Simulation summary

cubic Al₃BN₄ [P-43m, no. 215], +1% (110) biaxial strain
functional: DFT-r2SCAN
density: 3.279 g cm⁻³
average nearest-neighbor distance: 1.746 Å
shortest B–neighbor distance in the first coordination shell: 1.658 Å
maximum first-shell B–neighbour separation r_max: 1.679 Å
strain perpendicular to the (110) plane: -0.451 %

tetragonal Ga₂AlNP₂ [I-4m2, no. 119], +1.5% uniaxial strain parallel to [001]
functional: DFT-PBEsol
remark: without LO-TO splitting
highest optical phonon frequency at Γ: 515 1/cm

TaPd2Cu [I4/mmm]
functional: DFT-PBEsol
remark: doubtful
Drude plasma frequency for light polarized along c: 2.590 eV

alpha-Bi₂O₃, +1.6% (001) biaxial strain
functional: evGW0@PBEsol
calculated electronic band gap: 3.24 eV
measured: unstrained Bi2O3 (α, monoclinic, P21/c): band gap = 2.8 eV

monoclinic BaCF [C2/m, no. 12], -1.2% (001) biaxial strain
functional: DFT-r2SCAN
remark: without LO-TO splitting
highest optical phonon frequency at Γ: 1908 1/cm

ZrPtSSe3 [P3m1], +2.25% biaxial strain in the (0001) plane
functional: rVV10
V/N: 24.1 A^3/atom

trigonal GaAl₂Sb₃ [P31m, no. 157]
functional: DFT-PBEsol
calculated electronic band gap: 0.47 eV

monoclinic InB₃As₂Sb₂ [C2, no. 5]
functional: HSE12
V/N: 18.8 A^3/atom

SrGa4O7 [C2/c], +0.8% uniaxial strain along [001]
functional: MACE-MPA-0+D3(BJ) (machine-learned potential)
remark: without LO-TO splitting
highest optical phonon frequency at Γ: 766 1/cm

tetragonal LaAu₂ZnSi [I-4m2, no. 119]
functional: PET-OMat-S (machine-learned potential)
B0: 96 GPa

cubic Li₃Tl [Fm-3m, no. 225], +1% (111) biaxial strain
functional: DFT-PBEsol
N(E) within ~0.2 eV of EF: 0.387 states/eV per atom
average vF: 8.513 10⁵ m/s
strain-induced change in total energy: 0.706 meV/atom
average in-plane normal stress (+ tensile, − compressive): 0.622 GPa

rhombohedral ScInN₂ [R-3m, no. 166], +2.4% biaxial (0001) strain at constant perpendicular cell length
functional: DD-RSH-CAM
calculated electronic band gap: 2.74 eV

tetragonal Zr₂FeRh [P4/mmm, no. 123]
functional: PBEsol+DMFT
maximum dynamically screened moment of a d shell in the paramagnetic state: 0.743 μB
maximum instantaneous local moment of a d shell: 1.831 μB
quasiparticle mass renormalization: 1.754

trigonal HfMoSi₂C₄ [P3m1, no. 156]
functional: RPA@r2SCAN
heat of formation: 0.06 eV/atom

monoclinic ScGaSe₂O₆F₂ [Pm, no. 6], lattice fixed to that of LuScSe₂O₆F₂
functional: DFT-PBEsol
remark: without LO-TO splitting
highest optical phonon frequency at Γ: 803 1/cm

BeHgZnTe3 [Imm2]
functional: DFT-r2SCAN
V/N: 28.6 A^3/atom

tetragonal FePd₃ [I4/mmm, no. 139]
functional: DFT-r2SCAN
net magnetic moment μ: 1.04 μB/atom
measured: FePd3 (Pm-3m): saturation moment per atom = 1.147 μB (experimental moment per unit cell)

orthorhombic CdZrZnSn [Pmmm, no. 47]
functional: r2SCAN+D3(BJ)-ATM
N(E) within ~0.2 eV of EF: 0.311 states/eV per atom
average vF: 7.276 10⁵ m/s

orthorhombic TiTa₂C₂ [Immm, no. 71]
functional: DFT-HSE06
remark: without LO-TO splitting
highest optical phonon frequency at Γ: 677 1/cm

monoclinic BaSrLa₂F₁₀ [C2, no. 5]
functional: HISS+SOC
calculated electronic band gap: 10.19 eV

monoclinic SrZrO₃ [C2/m, no. 12]
functional: DFT-r2SCAN
calculated smallest direct gap: 4.371 eV

trigonal Tl₂Ga₂S₃Te [P3m1, no. 156]
functional: r2SCAN+D3(BJ)
electron band mass: 0.16 m_0

orthorhombic Rb₂CuAuC₄ [Pmmm, no. 47]
functional: DFT-PBEsol
lowest zone-centre optic mode frequency (negative when imaginary): 24.50 1/cm

trigonal ReTiMoS₆ [P3m1, no. 156]
functional: r2SCAN+D3(BJ)
N(E) within ~0.2 eV of EF: 0.357 states/eV per atom
maximum local spin moment: 0.380 μB

tetragonal Cu₂TlBSe₄ [I-4, no. 82]
functional: r2SCAN+SOC
calculated electronic band gap: 0.20 eV

BaNiSi2 [R3m]
functional: DFT-PBEsol
remark: without LO-TO splitting
highest optical phonon frequency at Γ: 334 1/cm

monoclinic CdAt₃ [C2, no. 5]
functional: DFT (LDA)
B0: 12 GPa

monoclinic RhCuAg₃ [Cm, no. 8]
functional: DFT-r2SCAN
N(E) within ~0.4 eV of EF: 0.547 states/eV per atom
largest normal-mode wavenumber at the simulation cell's Brillouin-zone center: 195.0 1/cm
alloy formation enthalpy from the I4/m parent compounds RhCu₄ and RhAg₄: 62.99 meV/atom

monoclinic HfTiSe₆ [Pm, no. 6]
functional: DFT (LDA)
remark: doubtful: it includes the strain energy of another functional's geometry
heat of formation: -0.93 eV/atom

AlB2-type TiB₂
functional: optB88-vdW
V/N: 8.6 A^3/atom
measured: volume = 8.59 Å³/atom (diffraction)

monoclinic FeCo₃Pd₂ [P2/m, no. 10]
functional: DFT-PBEsol
N(E) within ~0.2 eV of EF: 1.040 states/eV per atom
spin polarization near EF: -71.02 %
modulus of rigidity (Hill average): 73.83 GPa
modulus of elasticity (Hill average): 198.4 GPa
maximum local spin moment: 2.718 μB
Voigt-Reuss-Hill Poisson ratio ν_VRH: 0.343

hexagonal CsBeSb [P-6m2, no. 187]
functional: DFT-HSE06
remark: doubtful: it includes the strain energy of another functional's geometry
heat of formation: -0.26 eV/atom